First-principles data

| crystal | space group | case | measured | theory | calculated band gap [eV] |
|---|---|---|---|---|---|
| trigonal ordered Ga₀.₅Al₀.₅Sb(112̄0) surface | P3m1 | 6.6 Å thin film | - | PBE0@PBE | 1.61 |
| orthorhombic Al₂GaP₃(010) surface | Imm2 | 17.4 Å thin film | - | GLLB-SC | 2.21 |
| orthorhombic Sb₂Se₃ (antimony selenide) | Pnma | two-dimensional structure, 3-layer stack | bulk Sb2Se3 (Pnma): band gap = 1.15 eV | rev-vdW-DF2 | 0.70 |
| rhombohedral ordered Hf₀.₅Zr₀.₅NCl | R3m | two-dimensional structure, thickness 1 layer | - | PBE+D3(BJ) | 2.10 |
| hexagonal ordered Mg₀.₅Zn₀.₅Se(101̄0) surface | P6₃mc | 7.2 Å thin film | - | HSE06 | 2.84 |
| hexagonal germanium dioxide | - | - | band gap = 6.6 eV (hexagonal, quartz type) | HSE06@PBE | 4.86 |
| AgSe | C2/c | - | - | LDA | 0.00 |
| L10 iron platinum(110) surface | P4/mmm | 7.6 Å thin film | - | PBE | 0.00 |
| NaCl-type indium arsenide | - | - | InAs (F-43m): band gap = 0.36 eV | vdW-DF-C09 | 0.00 |
| monoclinic ordered Hg₀.₄Zn₀.₆Te₀.₄S₀.₂Se₀.₄ | Cm | - | - | PBE | 0.00 |
| Bi2O2Se | Fmmm | - | - | PBEsol | 0.45 |
| PbSnSSe | - | two-dimensional structure | - | PBE | 1.09 |
| trigonal LaYO₃ (lanthanum yttrium oxide) | P3m1 | (112̄0) surface plane, 3.8 Å thin film | - | HSE06@PBE | 4.29 |
| BaSrO2 | P4/mmm | - | - | revPBE | 2.48 |
| Tc | - | (0001) film, about 9 Å thick, with W for the outermost Tc | - | PBE | 0.00 |
| wurtzite GaP | P63mc | (10-10) surface, 10.0 Å film | GaP (P63mc): band gap = 2.19 eV (nanostructure, film, 10 K, photoluminescence excitation) | GLLB-SC | 2.40 |